First-principles data

At the BLYP level, Ni substituting for Rh in Nb2IrRh (P4/mmm) (25% Ni) shows a near-Fermi-level density of states (DOS, window half-width ≈ 0.4 eV) of 0.842 states/eV per atom. At the r2SCAN level, the Al₃InP₂As₂(010) surface (Cm, no. 8) (10.0 Å film) shows an E_vac − E_CBM of 4.34 eV. At the vdW-DF-cx level, BiSc₄Te₃ (Pmmm, no. 47) (remark: doubtful: it includes the strain energy of another functional's geometry) shows an E_form of -1.08 eV/atom. At the BLYP level, the AlB2-type chromium diboride(11-20) surface (7.4 Å film) shows a near-Fermi-level density of states (DOS, window half-width ≈ 0.2 eV) of 0.582 states/eV per atom, a DOS spin polarization near E_F of -10.24 % and a maximum local spin moment of 0.563 μ_B. At the OFR2 level, the (0001) surface of Ca2IrZn6 (P-3m1) (11.9 Å film) (remark: doubtful) shows a near-Fermi-level density of states (DOS, window half-width ≈ 0.2 eV) of 0.453 states/eV per atom. At the HSE03 level, Zn_Al (next to 4 N) in Al₃N₂As (P6₃mc, no. 186) (1 in 24) shows a near-Fermi-level density of states (DOS, window half-width ≈ 0.4 eV) of 0.067 states/eV per atom. At the r²SCAN+SOC level, Lu_Y (next to 1 As, 2 P and 3 Te) in Y₈AsP₃Te₄ (R-3m, no. 166) (1 in 16) shows a near-Fermi-level density of states (DOS, window half-width ≈ 0.4 eV) of 0.346 states/eV per atom. At the r2SCAN level, the (010) surface of Ti6CoCu5 (Cmm2) (19.4 Å film) shows a computed VBM–CBM gap of 0.00 eV. At the r²SCAN+rVV10 level, Pd₈PtFeMn₂ (Cm, no. 8) (remark: doubtful: it includes the strain energy of another functional's geometry) shows an E_form of -0.33 eV/atom. According to r2SCAN, the Pt₂SrAs₂(010) surface (P2₁/c, no. 14) (8.9 Å film) has a work function φ of 3.91 eV. According to r2SCAN, the RuLiO₃(11-20) surface (R3c, no. 161) (10.0 Å film) (remark: doubtful: it includes the strain energy of another functional's geometry) has a surface energy σ of 1.14 J m⁻². According to PET-OMat-S (machine-learned potential), the (10-10) surface of HfTiSi (P-62m) (6.0 Å film) has a surface energy σ of 2.15 J m⁻². According to r2SCAN, Sc₂SbAsO₈ (P-1, no. 2) has an E_form of -2.50 eV/atom. According to HSE06, Hg₂Zn₃Se₂Te₃ (Cm, no. 8) has a computed VBM–CBM gap of 1.04 eV. According to HSE06, Ti_W in Cu₂Pd₃W (P4/mmm, no. 123) (1 in 4) (remark: doubtful: it includes the strain energy of another functional's geometry) has a substitution energy of -1.41 eV. At the r2SCAN level, NbTa₅Si₄ (P4/m, no. 83) shows a B_0 of 221 GPa. According to HSE06, Pb_Ga in GaV₂Ta (P4/mmm, no. 123) (1 in 8) has a near-Fermi-level density of states (DOS, window half-width ≈ 0.4 eV) of 0.597 states/eV per atom. At the optPBE-vdW level, ZnIr₆Ti₅ (C2/m, no. 12) shows a near-Fermi-level density of states (DOS, window half-width ≈ 0.4 eV) of 0.703 states/eV per atom. At the mBEEF level, S_Se (site 1 of 2) in NiPd₃Se₆ (R3, no. 146) (1 in 24) (remark: doubtful: it includes the strain energy of another functional's geometry) shows a substitution energy of 0.11 eV. According to optB88-vdW, a neutral Ru-on-Pt antisite in CaRuPtSi2 (I-4m2) (25-atom cell) has a near-Fermi-level density of states (DOS, window half-width ≈ 0.4 eV) of 0.375 states/eV per atom. At the r2SCAN level, Nb_Zr⁰ in NbTaZr₂Te₈ (P-3m1, no. 164) (36-atom cell) shows a near-Fermi-level density of states (DOS, window half-width ≈ 0.4 eV) of 0.506 states/eV per atom. According to PBEsol, the AuAsTe(100) surface (C2/m, no. 12) (17.2 Å film) has a surface energy σ of 0.50 J m⁻². According to PBEsol, the (110) surface of ZrIrPdAl (F-43m) (6.7 Å film) has a computed VBM–CBM gap of 0.00 eV. At the HSE06 level, Te_Sn in SnHgCu₂S₄ (I-42m, no. 121) (1 in 5) shows a computed maximum bandgap in the neighbourhood of the Fermi energy of 0.956 eV and a computed energy of the lowest unoccupied state relative to the highest occupied state of 0.956 eV. In experiments on undoped SnHgCu2S4 (I-42m), the band gap is 0.83 eV (powder, UV/Vis/NIR diffuse reflectance).